Simulation summary

compound & symmetry & system & method & mean atomic volume [Å3/atom] & experimental value \\
\hline
α-Zr & - & - & WC & 22.4 & volume 23.28 Å³/atom (diffraction) \\
Mg$_3$CdZn$_2$O$_6$ & P3m1, trigonal & -1% biaxial strain in the (0001) plane & SevenNet-l3i5 (machine-learned potential) & 12.9 & - \\
WC-type MoN & P-6m2 & -3% biaxial strain in the (0001) plane & DFT-PBEsol & 9.5 & unstrained MoN (P63mc): volume 10.01 Å³/atom (diffraction) \\
TaNbN & P4/nmm & - & MACE-MPA-0 (machine-learned potential) & 13.2 & - \\
ordered Mg$_{0.5}$Zn$_{0.5}$O & P3m1, trigonal & - & DFT (LDA) & 11.6 & - \\
YMnNi & Pnma, orthorhombic & - & DFT-PBE & 17.9 & - \\
BiSbS$_2$ & P3m1, trigonal & +1.2% biaxial strain in the (0001) plane & PET-OMat-S+D3(BJ) (machine-learned potential) & 26.2 & - \\
Cd2SnGeO6 & R3 & - & SevenNet-l3i5+D3(BJ) (machine-learned potential) & 11.6 & - \\
ZrWMo & Imma & +1% biaxial strain in the (001) plane & PW91 & 18.7 & - \\
In$_2$AlAsSb$_2$ & P3m1, trigonal & -1.6% biaxial strain in the (0001) plane & DFT-PBE & 31.2 & - \\
CdZnSeTe & P3m1 & - & DFT-PBE & 29.4 & - \\
spinel MgIn$_2$O$_4$ & Fd$\bar{3}$m, cubic & - & SCAN & 12.7 & - \\